DFT results

Task: estimate the HSE06 result for a (110) film of Y5PdTe4 (about 13 Å thick (on the ordered crystal's own axes), with S for the outermost Te).
Answer: computed electronic band gap 0.0 eV

Q: What does HSE03 give for rhombohedral Ba3CaNi (space group R-3m)?
A: The N(E) within ~0.4 eV of E_F is 0.737 states/eV per atom.

Task: estimate the WC result for a Cu substitutional on Os in cubic OsSi (space group Pm-3m) (1-in-16 replacement).
Answer: N(E) within ~0.4 eV of E_F 0.220 states/eV per atom

Task: estimate the r2SCAN result for the (110) face of monoclinic Nb6CP2 (space group C2/m) (12.7 Å thick film).
Answer: average nearest-neighbor distance 2.315 Å, separation of the film's two opposite outermost atomic planes 11.65 Å and minimum atomic pair distance r_min 2.043 Å

Task: estimate the AM05+SOC result for tetragonal TiCoPtAl (space group I-4m2) (remark: doubtful: the average over energy may be far from the value at the Fermi level itself, and can even change the other way).
Answer: N(E) within ~0.4 eV of E_F 0.652 states/eV per atom

Q: What does r2SCAN-L give for a neutral Cr vacancy in cubic V6CrGe (space group Pm-3) (32-site supercell, all Δμ = 0 relative to the elemental phases) (remark: doubtful: it includes the strain energy of another functional's geometry)?
A: The formation enthalpy is 2.7 eV.

Task: estimate the r2SCAN result for Sc5Pd4Al (space group P4/mmm).
Answer: average volume per atom 18 A^3/atom

Task: estimate the HSE06 result for triclinic CsTiSeS2 (space group P-1).
Answer: lattice constant a 6.312 Å, cell length b 7.722 Å, unit-cell edge length c 8.046 Å, ρ 3.352 g cm⁻³, average nearest-neighbor distance 2.561 Å and minimum atomic pair distance r_min 2.275 Å

Q: What does PBEsol give for K4I3Cl (space group Pm-3m)?
A: The ρ is 2.928 g cm⁻³, the average nearest-neighbor distance is 3.437 Å, the lattice constant a is 6.873 Å, the average distance d_avg from Cl to the 6 nearest atoms is 3.437 Å and the average distance d_avg from I to the 6 nearest atoms is 3.437 Å.

Task: estimate the HSE12 result for a Ge substitutional on Ga (8-fold site) in rhombohedral MgCo4Ga3 (space group R-3m) (1-in-12 replacement).
Answer: N(E) within ~0.4 eV of E_F 0.134 states/eV per atom

Task: estimate the PET-OMat-S (machine-learned potential) result for tetragonal MoNiAu2 (space group P4mm).
Answer: average volume per atom 15 A^3/atom

Task: estimate the PBEsol result for the (110) face of tetragonal Au2AgZn (space group P4/mmm) (8.3 Å thick film).
Answer: E_vac − E_F 4.7 eV

Q: What does BLYP give for the (100) surface of Pd8Au2Te (space group C2/m) (6.9 Å film)?
A: The E_vac − E_F is 4.7 eV.

Task: estimate the PBEsol result for the (010) face of monoclinic Cu2HgIn2S5 (space group Cm) (5.9 Å thick film).
Answer: surface formation energy 0.5 J/m²

Task: estimate the AM05 result for AuSnSbTe3 (space group P21/m).
Answer: computed largest spacing between adjacent energy levels near the Fermi level 0.350 eV and computed HOMO-LUMO energy gap ΔE_HL 0.350 eV

Q: What does r2SCAN give for rhombohedral Al5B2P2As5 (space group R3m)?
A: The lattice constant a is 3.799 Å and the unit-cell edge length c is 65.88 Å.

Q: What does HSE06 give for Sb substituting for Bi in Ga4As3Bi (space group P-43m) (1 in 4)?
A: The computed largest spacing between adjacent energy levels near the Fermi level is 0.401 eV and the computed HOMO-LUMO energy gap ΔE_HL is 0.401 eV.

Q: What does HSE06 give for orthorhombic UPbO4 (space group Pbcm)?
A: The computed largest spacing between adjacent energy levels near the Fermi level is 3.100 eV and the computed HOMO-LUMO energy gap ΔE_HL is 3.100 eV.

Q: What does HSEsol give for monoclinic NbW2S3Te2Se (space group Cm) (remark: doubtful: it includes the strain energy of another functional's geometry)?
A: The energy relative to the composition-weighted average of NbW2S3Te3 and NbW2S3Se3 in their Cm forms is 6.110 meV per atom.

Task: estimate the r2SCAN result for the (100) face of tetragonal In3PAs2 (space group I-4m2) (6.4 Å thick film).
Answer: computed electronic band gap 0.8 eV
Experimentally, bulk In3PAs2 (alloy, F-43m) has a band gap of 0.7 eV (0 K, transmission edge and photoluminescence).

Q: What does HISS give for monoclinic NiAu5In4 (space group C2/m)?
A: The N(E) within ~0.2 eV of E_F is 0.342 states/eV per atom.

Q: What does r2SCAN give for a S substitutional on Se (next to 3 Cu and 1 Ge) in orthorhombic Cu2GeSe3 (1-in-15 replacement)?
A: The N(E) within ~0.4 eV of E_F is 0.161 states/eV per atom.

Q: What does r2SCAN give for monoclinic La6SbBiAs4 (space group C2)?
A: The computed electronic band gap is 0.0 eV.

Q: What does PET-MAD-S 1.6 (machine-learned potential) give for the (110) face of cubic NbVMo2 (space group Fm-3m) (6.6 Å thick film)?
A: The surface formation energy is 2.6 J/m².